Task: estimate the PBE+D3(BJ) result for Bi replacing Se (BiSe) in TiSeS (P-3m1, No. 164) (doped with 12.5% bismuth).
Answer: lattice constant a 3.399 Å, lattice constant c 11.63 Å, mean distance from the doped site to its 3 nearest neighbours 2.943 Å and change in volume per atom 1.327 %

Q: What does optB86b-vdW give for CoPtNi2Si4 (P21/m)?
A: The calculated band gap is 0.00 eV.

Q: What does hybrid DFT (HSE06) give for AlGa2SbAs2 (Imm2, No. 44)?
A: The calculated smallest direct gap is 1.255 eV.

Q: What does DFT (r2SCAN) give for Cu5Ni (C2/m, No. 12)?
A: The density of states within about 0.2 eV of the Fermi level is 0.422 states/eV per atom.

Task: estimate the LAK result for the (010) surface of Cd3SeTe2 (Imm2) (20.2 Å film).
Answer: ionization energy 5.58 eV

Q: What does DFT (r2SCAN) give for Mg4Na4Sb3P (Cm, No. 8)?
A: The hole mass (harmonic mean over directions) is 0.332 m_e and the energy of mixing from NaMgP and NaMgSb in the P63mc structure is 21.52 meV/atom.

Q: What does LAK give for β-potassium bismuth disulfide(11-20) surface (film thickness 8.2 Å) (remark: doubtful: it includes the strain energy of another functional's geometry)?
A: The surface energy is 0.31 J/m².

Q: What does BLYP give for rocksalt aluminium nitride?
A: The calculated smallest direct gap is 6.005 eV.
In experiments on AlN (F-43m), the smallest direct gap is 5.93 eV (film, spectroscopic ellipsometry).

Q: What does PET-MAD-S 1.6 (machine-learned potential) give for the (100) surface of RbGaF4 (I-4m2) (3.7 Å film)?
A: The surface energy is 0.29 J/m².

Q: What does DFT (PBE) give for the (11-20) surface of K2PtC2 (P-3m1) (5.2 Å film)?
A: The surface energy is 0.27 J/m².

Q: What does PET-MAD-S 1.6 (machine-learned potential) give for B replacing C (BC) (next to 4 Hf and 2 Ti) in TiHf3C4 (Pm-3m, No. 221) (1 of 16 replaced)?
A: The substitution energy is 1.32 eV.

Q: What does vdW-DF-cx give for zincblende gallium mononitride(110) surface (film thickness 9.7 Å) (remark: doubtful: it includes the strain energy of another functional's geometry)?
A: The surface energy is 2.05 J/m².

Task: estimate the AM05 result for NiRu2 (P-3m1, No. 164).
Answer: volume 12.5 Å³ per atom

Task: estimate the LAK result for Sn replacing Sb (SnSb) in PtMnSb (F-43m, No. 216) (1 of 8 replaced).
Answer: density of states within about 0.4 eV of the Fermi level 0.327 states/eV per atom, spin polarisation near the Fermi level 37.19 %, net spin moment of the cell 32.67 μB and largest spin moment on one atom 4.184 μB

Task: estimate the hybrid DFT (HSE06) result for neutral H at an interstitial site (H_i) in Al2InSb3 (I-4m2, No. 119) (30-atom supercell).
Answer: calculated gap between filled and empty levels 0.690 eV, net spin moment of the cell 1 μB and largest spin moment on one atom 0.233 μB

Q: What does PW91 give for C replacing P (CP) (site 3 of 5) in Al4GaP5 (Cm, No. 8) (1 of 15 replaced) (remark: doubtful: it includes the strain energy of another functional's geometry)?
A: The substitution energy is 2.62 eV.